* half-Heusler NbRhSn: hybrid DFT (HSE06) theoretical VBM–CBM gap 1.31 eV
* Sr2LuGaO5 in Ima2: hybrid DFT (HSE06) theoretical VBM–CBM gap 3.77 eV
* Li2FeO3 in Fddd: hybrid DFT (HSE06) theoretical VBM–CBM gap 2.49 eV
* Ca2ZnN2 in I4/mmm, start: r²SCAN: GW (G0W0 from r2SCAN) theoretical VBM–CBM gap 1.90 eV; vs observed: band gap = 1.6 eV (crystalline Ca2ZnN2, powder)
* AgBiOSe in P4/nmm: hybrid DFT (HSE06) theoretical VBM–CBM gap 1.14 eV; vs observed: band gap = 0.96 eV (powder, optical characterization)
* ZnSi4P4Br2 in P-3m1: hybrid DFT (HSE06) theoretical VBM–CBM gap 1.48 eV
* MgTeO3 in R-3: hybrid DFT (HSE06) theoretical VBM–CBM gap 4.59 eV
* Zr2WCo3 in R-3m: DFT (r2SCAN) theoretical VBM–CBM gap 0.00 eV
* NbI4 in P2_1/c: hybrid DFT (HSE06) theoretical VBM–CBM gap 1.14 eV
* CsMnCrI6 in C2: r2SCAN+U theoretical VBM–CBM gap 0.54 eV
* AgSbS2 in Fdd2: HSE06+D3 theoretical VBM–CBM gap 0.98 eV; vs observed: AgSbS2 (phase not stated): band gap = 1.73 eV
* Fe2VO4 in Imm2: DFT (r2SCAN) theoretical VBM–CBM gap 0.07 eV
* YTh2Fe in Cmcm: DFT (LDA) theoretical VBM–CBM gap 0.00 eV
* cubic Rb3Sb: r2SCAN+rVV10 theoretical VBM–CBM gap 1.11 eV; vs observed: band gap = 1.0 eV (cubic, Li3Bi type, p-type)
* CaTh2Br6 in C2/m: hybrid DFT (HSE06) theoretical VBM–CBM gap 0.00 eV
* Ra2SiS4 in P21/m: r2SCANh theoretical VBM–CBM gap 4.36 eV